Computed values

olivine-type cadmium orthogermanate by HSE06 => heat of formation -1.4 eV atom⁻¹
Nb6O29Sr14 (P1, no. 1), V_O^{×} by HSE06 => M_tot(with vacancy) − M_tot(pristine) 0.00 Bohr magnetons
Cd3Se4TeZn2(110) surface (Imm2, no. 44) by r²SCAN+rVV10 => γ_surf 0.6 J/m2
CaMgPb (Pnma, no. 62) by r²SCAN+rVV10 => volume 27 Å³/atom
Bi3NSr5(100) surface (I4/mcm, no. 140) by r²SCAN+rVV10 => semilocal ionisation potential IP = E_vac − E_V 2.99 eV, electron affinity E_ea calculated with a semilocal XC functional 2.23 eV
Br16Cl8Mo7Se (Cm, no. 8) by r²SCAN+U+rVV10 => volumetric mass density 4.14 g/cm³, energy above the convex hull of competing phases 73 meV/atom
In2Ru(211) surface (P4/mmm, no. 123) by r2SCAN => electron work function 4.3 eV
calcium metavanadate (CaV2O6) (C2/m, no. 12) by HSE06 => heat of formation -2.7 eV atom⁻¹; vs experiment: formation enthalpy -2329 kJ/mol (298 K, Kubaschewski's thermochemical tables)
strontium orthogermanate (Sr2GeO4) (Pna21, no. 33), Mg_i by r2SCAN (remark: with the framework broken) => interstitial magnesium binding energy -0.77 eV
Sn4Ti7 (C2/m, no. 12) by r²SCAN+rVV10 => volume 19 Å³/atom
Fe2GaIr(210) surface (F-43m, no. 216) by r2SCAN => electron work function 4.4 eV
ReRuTi2 (P4/mmm, no. 123) by r2SCAN => volume 15 Å³/atom